DFT results

| formula | space group | case | functional | remark | result | observed |
|---|---|---|---|---|---|---|
| Cd₄Mg₂Zn₂Se₃Te₅ | Pm, monoclinic | - | DFT (PBE) | doubtful: it includes the strain energy of another functional's geometry | energy of mixing from Cd4Zn4Se3Te5 and Cd4Mg4Se3Te5 in the Pm structure 12.93 meV/atom | - |
| TiMoC | P3m1, trigonal | (11-20) face, thickness t = 4.5 Å | DFT (PBE) | - | mean distance to the nearest neighbour 2.039 Å; distance between the film's outermost nuclei 3.003 Å; shortest distance between two atoms 2.003 Å | - |
| CoI₂ | P-3m1, trigonal | - | rev-vdW-DF2 | - | formation energy -0.33 eV/atom | formation enthalpy = -88.7 kJ/mol (298 K) |
| HfO₂ | P2₁2₁2, orthorhombic | - | HSEsol | - | calculated smallest direct gap 5.312 eV | HfO2 (monoclinic, P21/c): smallest direct gap = 5.61 eV (powder, 300 K, diffuse reflectance) |
| MgSiTe₃ | R3m, rhombohedral | bismuth at the silicon position, substituted fraction x = 1/7 | rVV10 | - | lattice constant a 4.058 Å; lattice constant c 30.56 Å; mean distance from the doped site to its 6 nearest neighbours 3.126 Å; change in volume per atom 1.985 % | - |
| 4H-Ge | P63/mmc | (0001) surface, 6.7 Å film, hydrogen-capped | RPBE | - | electron affinity 3.68 eV | - |
| TiTaS₂Te₂ | C2/m, monoclinic | sheet, 1L | PBE+D3(BJ) | - | work function 4.64 eV | - |
| CaAg | Cmcm, orthorhombic | - | DFT (LDA) | - | volume 24.7 Å³/atom | volume = 27.22 Å³/atom (diffraction) |
| PdNi2 | P-3m1 | - | DFT (PBE) | - | lattice constant a 2.640 Å; lattice constant c 6.258 Å | - |
| WMoSe₂Te₂ | Cm, monoclinic | sheet, 1L | rev-vdW-DF2 | - | electron affinity 3.84 eV | - |
| CrTaO₄ | Cmmm, orthorhombic | tungsten at the tantalum position, substituted fraction x = 1/4 | DFT (PBEsol) | - | density of states within about 0.4 eV of the Fermi level 0.196 states/eV per atom; spin polarisation near the Fermi level 47.64 %; net spin moment of the cell 12.07 μB; largest spin moment on one atom 2.742 μB | - |
| In₃GaTeSe₃ | Cm, monoclinic | sheet, 2-layer slab | HSE06@PBE | doubtful | ionization potential 5.98 eV | - |
| MgFeClI₂Br | - | sheet | DFT (r2SCAN) | doubtful | electron affinity 4.99 eV | - |
| Nb₆CN₂ | P312, trigonal | - | DFT (r2SCAN) | - | density of states within about 0.4 eV of the Fermi level 0.326 states/eV per atom | - |
| α-ThSi2-type LaSi₂ | - | (1 0 0) face, thickness t = 4.3 Å | r2SCAN+SOC | doubtful: it includes the strain energy of another functional's geometry | surface energy 1.09 J/m2 | - |
| beta-Ag2Te | P21/c | (001) surface, 11.4 Å film | DFT (r2SCAN) | - | electron affinity 4.16 eV | - |
| ScSbSe₂Te | R3m, rhombohedral | sheet, 1L | hybrid DFT (HSE06) | - | calculated smallest direct gap 1.019 eV | - |
| PtAuSn₆Ge₂ | P1, triclinic | - | DFT (PBEsol) | - | formation energy -0.17 eV/atom | - |
| MgCd₂S₃ | Imm2, orthorhombic | - | DFT (PBEsol) | - | calculated smallest direct gap 1.676 eV | - |
| GaAl2N2As | P21 | (100) surface, 15.5 Å film | DFT (PBE) | - | surface energy 0.77 J/m2 | - |
| In₃NAs₂ | P3m1, trigonal | germanium at the arsenic position (site 1 of 2), 25% Ge doping | DFT (LDA) | - | lattice constant a 3.937 Å; lattice constant c 10.20 Å; mean distance from the doped site to its 4 nearest neighbours 2.609 Å; change in volume per atom -0.691 % | - |
| InGaAl₂O₆ | R3, rhombohedral | - | PBEsol+D3(BJ) | - | calculated band gap 3.11 eV | - |
| AlP | Imm2 | Ge substituting for P, under +0.8% of biaxial strain in the (110) plane, 1 in 16 | WC | doubtful: it includes the strain energy of another functional's geometry | substitution energy 2.37 eV | - |
| Co₄Pd₃ | C2/m, monoclinic | (1 0 0) face, thickness t = 15.6 Å | DFT (r2SCAN) | - | density of states within about 0.2 eV of the Fermi level 0.816 states/eV per atom; spin polarisation near the Fermi level -66.57 %; largest spin moment on one atom 2.150 μB | - |